Q: What does PBE+D3(BJ) give for Ga2SeS (P3m1, #156) (+1% axial strain in the [11-20] direction)?
A: The hole mass (harmonic mean over directions) is 0.281 m_e, the energy relative to the unstrained cell is 0.559 meV/atom and the uniaxial stress, positive in tension is 0.880 GPa.

Q: What does DFT-PBE give for B2 CoFe (Pm-3m) (+3% uniaxial strain along [111])?
A: The volume is 11.8 Å³/atom.
In experiments on unstrained CoFe (Pm-3m), the volume is 11.66 Å³/atom (diffraction).

Task: estimate the DFT-PBEsol result for ZrZn (Pm-3m).
Answer: density 7.307 g/cm³, mean distance to the nearest neighbour 2.849 Å, lattice constant a 3.289 Å and mean distance from the Zr site to its 8 nearest neighbours 2.849 Å
In the lab, ZrZn (Pm-3m) shows a = 3.336 Å (CsCl type).

Task: estimate the LAK result for rock-salt FeO ((001) in-plane biaxial strain of +1%).
Answer: net moment 2.00 μB/atom

Q: What does DFT-PBE give for MnP-type PtGe (Pnma, #62)?
A: The volume is 17.1 Å³/atom.
Experimentally, it has a volume of 16.14 Å³/atom (diffraction).

Q: What does DFT-PBEsol give for a nanosheet of Hf3VSe8 (strained -0.8% along both in-plane axes) (remark: doubtful)?
A: The energy relative to the unstrained cell is 1.230 meV/atom and the mean in-plane stress, positive in tension is -0.674 N/m.

Task: estimate the SevenNet-0 (machine-learned potential) result for Al2AsP (P3m1, #156) ((10-10) in-plane biaxial strain of +1.5%).
Answer: lowest optical phonon at the zone centre (negative if imaginary) 100.9 cm⁻¹

Q: What does SevenNet-l3i5 (machine-learned potential) give for Al2SiO5 (Cmcm, #63)?
A: The volume is 9.5 Å³/atom.
Measurements on Al2SiO5 (P-1) find a volume of 9.17 Å³/atom (diffraction).

Q: What does rSCAN give for In3Al3N4Sb2 (P3m1) (remark: doubtful: it includes the strain energy of another functional's geometry)?
A: The energy of formation is -0.14 eV/atom.

Task: estimate the EAM (force field) result for CuFeCoAu (Pmm2, #25) ((001) in-plane biaxial strain of +0.8%).
Answer: volume 12.7 Å³/atom

Task: estimate the DFT (LDA) result for RuNiGeSi (Pm, #6) (remark: doubtful: it includes the strain energy of another functional's geometry).
Answer: energy of formation -0.46 eV/atom

Q: What does DFT-PBEsol give for Fe2GeS2Se (Pc, #7) (-0.8% axial strain in the [001] direction)?
A: The longest distance from S to its first shell of neighbours is 2.372 Å and the mean transverse strain is 0.126 %.

Q: What does DFT (LDA) give for B4N3P (Pmm2, #25)?
A: The lowest optical phonon at the zone centre (negative if imaginary) is -198.8 cm⁻¹.

Q: What does rigid-ion Morse (force field) give for Sc3AlO6 (Cm) (+0.8% uniaxial strain along [010])?
A: The volume is 11.4 Å³/atom.

Task: estimate the DFT-PBEsol result for face-centered cubic Co (ISPIN = 1).
Answer: density of states at the Fermi level 2.202 states/eV per atom and mean Fermi velocity 3.164 10⁵ m/s

Task: estimate the SevenNet-l3i5 (machine-learned potential) result for SmPtSi3 (I4mm, #107).
Answer: volume 17.9 Å³/atom

Q: What does PET-OMAD-S (machine-learned potential) give for epsilon-TiH2 ((001) in-plane biaxial strain of +1.6%)?
A: The energy relative to the unstrained cell is 1.055 meV/atom and the mean in-plane stress, positive in tension is 2.000 GPa.

Task: estimate the BLYP result for TaHfN (P31m) (remark: doubtful: it includes the strain energy of another functional's geometry).
Answer: energy of formation -0.99 eV/atom

Task: estimate the DFT-r2SCAN result for Ni2TeO (P4/mmm, #123) (remark: not the ground state).
Answer: net moment 0.38 μB/atom

Q: What does revPBE give for HfVN2 (Imm2, #44) (constrained to the NbVN2 lattice)?
A: The density of states within about 0.2 eV of the Fermi level is 0.440 states/eV per atom, the mean Fermi velocity is 2.174 10⁵ m/s, the spin polarisation near the Fermi level is -21.83 % and the largest spin moment on one atom is 0.494 μB.

Q: What does DFT-PBE give for MgTlH3 (Pm-3m, #221) (+3% biaxial strain parallel to (110), zero out-of-plane strain)?
A: The lowest optical phonon at the zone centre (negative if imaginary) is 22.71 cm⁻¹ and the mean electronic relative permittivity is 6.718.

Task: estimate the DFT-PBEsol result for GeSiO4 (P2) (remark: doubtful).
Answer: hole mass (harmonic mean over directions) 5.138 m_e

Task: estimate the DFT-PBEsol result for InAuAl2P4 (Pmm2, #25) (-2.4% axial strain in the [010] direction).
Answer: longest distance from P to its first shell of neighbours 2.555 Å and mean transverse strain 0.806 %

Task: estimate the DFT-PBEsol result for NaLiNb2O6 (R3).
Answer: mean electron mass 1.60 m_e